r2SCAN meta-GGA gives rutile MnF2 (remark: with HSE06's ε∞) a highest zone-centre mode frequency (LO/TO splitting included) of 506 cm⁻¹.
rev-vdW-DF2 predicts that Li2MoO6Te in #14 has a length of lattice vector a of 5.371 angstrom, a unit-cell edge length b of 13.115 angstrom, a unit-cell parameter c of 8.446 angstrom and a β of 124.91 deg.
rVV10 gives VDyO4 in #141 (remark: 4f levels left out) a theoretical Eg of 2.79 eV. In experiments on it, the optical gap is 3.72 eV (roughly, at an unstated temperature, by diffuse reflectance, on a polycrystal).
revPBE+D3 predicts that Cu2Cs3I5 in #62 has an average volume per atom of 42.3 Å³ per atom. Experimentally, it has a volume of 42.57 Å³/atom (diffraction).
PBEsol, Reuss's bound at 300 K, on the crystal relaxed again in that predicts that hcp Y in P63/mmc has a B0 of 42 GPa. In the lab, it shows a bulk modulus of 41 GPa (298 K).
HSEsol predicts that cubic SnNb3 has a formation enthalpy of -0.30 eV/atom. As measured, NbSn0.3333 (alloy, Pm-3n) has a formation enthalpy of -21.59 kJ/mol, or -0.1678 eV/atom (298 K, Knudsen effusion mass spectrometry at high temperature).
PBE0 predicts that CuF in #216 has a magnetization M of 0.00 μB per atom.
G0W0@r2SCAN predicts that SnGa4Se7 in #7 (lattice parameters and atomic positions from r2SCAN+rVV10) has a theoretical minimum direct band gap of 3.07 eV. When it is measured, the band gap is 2.55 eV.
BEEF-vdW predicts that PdIn in Pm-3m has a length of lattice vector a of 3.335 angstrom. Experiment gives it a = 3.243 Å.
AM05 predicts that perite BiPbO2Cl has an average volume per atom of 19.6 Å³ per atom. In experiments on it, the volume is 19.49 Å³/atom (diffraction).
r2SCANh predicts that B2 RhSc in #221 has a formation enthalpy of -1.18 eV/atom. Experimentally, RhSc (Pm-3m) has a formation enthalpy of -189 kJ/mol (powder, direct synthesis calorimetry).
DFT (PBE) gives rock salt CsF an isotropic modulus of rigidity of 9.54 GPa, a polycrystalline Young's modulus E of 24.8 GPa, an isotropic Poisson ratio ν of 0.301, an elastic stiffness coefficient c11 of 37.4 GPa, an elastic stiffness coefficient c12 of 12.5 GPa and an elastic stiffness coefficient c13 of 12.5 GPa. Measurements on CsF (Fm-3m) find a shear modulus of 9.61 GPa (NaCl structure, polycrystal, 298 K, Voigt-Reuss-Hill average of single-crystal constants, from single-crystal elastic constants), a Young's modulus of 25.41 GPa (NaCl structure, polycrystal, 298 K, Voigt-Reuss-Hill average of single-crystal constants, from single-crystal elastic constants), a Poisson's ratio of 0.318 (Voigt-Reuss-Hill average of Haussühl's measured elastic constants), a C11 of 44.06 GPa (NaCl structure) and a C12 of 13.8 GPa (NaCl structure).
HSE06+D3 gives hcp Mg in P63/mmc an isotropic modulus of rigidity of 25.1 GPa, a polycrystalline Young's modulus E of 63.0 GPa, an isotropic Poisson ratio ν of 0.254, an elastic stiffness coefficient c11 of 72.9 GPa, an elastic stiffness coefficient c12 of 29.7 GPa and an elastic stiffness coefficient c13 of 23.2 GPa. In the lab, it shows a shear modulus of 17 GPa (approximate engineering value), a Young's modulus of 45 GPa (hcp, 298 K), a Poisson's ratio of 0.291 (A3, 298 K), a C11 of 59.7 GPa (experimental value quoted from the AIP Handbook), a C12 of 24.9 GPa (single crystal) and a C13 of 21.7 GPa (hexagonal, single crystal, 293 K, ultrasonic).
SCAN gives Au2Hf in #139 a length of lattice vector a of 3.533 angstrom and a unit-cell parameter c of 8.571 angstrom. Experiment gives it a = 3.527, c = 8.663 Å (MoSi2 type).
SCAN predicts that Sm2O3 in #12 has an average volume per atom of 14.8 Å³ per atom. Experiment gives it a volume of 14.97 Å³/atom (diffraction).
DFT-LDA gives VMgLiO4 in #63 an average volume per atom of 10.3 Å³ per atom. In the lab, VMgLiO4 (Cmcm) shows a volume of 10.80 Å³/atom (293 K, diffraction).